monoclinic Zr4CoRh5Sn4 (space group Pm) / GGA-PBEsol / magnetic moment per atom 0.11 μ_B/atom
B27 iron monoboride / r²SCAN / magnetic moment per atom 1.02 μ_B/atom [experiment: saturation moment per atom = 0.56 μB (extrapolated to 0 K)]
tetragonal Co2PtNi9 (space group P4/mmm) / GGA-PBEsol / magnetic moment per atom 0.79 μ_B/atom
rhombohedral Co3PtPd (space group R3m), ferromagnetic / AM05 / magnetic moment per atom 1.19 μ_B/atom
cubic IrCo7 (space group Fm-3m) / DFT-LDA / magnetic moment per atom 1.35 μ_B/atom
hexagonal close-packed nickel, ε_[0001] = -1.5%, uniaxial / r2SCAN-L / magnetic moment per atom 0.66 μ_B/atom [experiment: unstrained Ni (fcc, Fm-3m): saturation moment per atom = 0.6 μB]
orthorhombic Co3Cu3Al2 (space group Amm2), (001) plane strained biaxially by +1.5%, remaining dimensions unchanged / GGA-PBEsol / magnetic moment per atom 0.32 μ_B/atom
tetragonal FeNi3 (space group I4/mmm) / r²SCAN (remark: not the ground state; doubtful) / magnetic moment per atom 0.16 μ_B/atom [experiment: FeNi3 (Cu3Au type, Pm-3m): saturation moment per atom = 1.2 μB (0 K, ordered state)]
trigonal MnPdPtO6 (space group P312) / rMGGAC / magnetic moment per atom 0.33 μ_B/atom
tetragonal Ti4MnCu3 (space group P4/mmm) / r2SCAN+rVV10 / magnetic moment per atom 0.33 μ_B/atom
FeNi (space group Pmma) / DFT-LDA / magnetic moment per atom 1.33 μ_B/atom [experiment: FeNi (alloy, Fm-3m): saturation moment per atom = 1.64 μB (magnetic induction)]
rutile vanadium dioxide (space group P42/mnm) / GGA-PBEsol / magnetic moment per atom 0.33 μ_B/atom